First-principles data

Calculations on antifluorite Na2Se (space group Fm-3m) with GW (G₀W₀@PBE) yield a calculated lowest direct bandgap of 3.689 eV.
With GGA-PBEsol, we obtain for hexagonal tantalum nitride TaN (space group #189) an atomic volume of 11.2 Å³ per atom. Measurements on TaN (P-62m) find a volume of 11.34 Å³/atom (diffraction).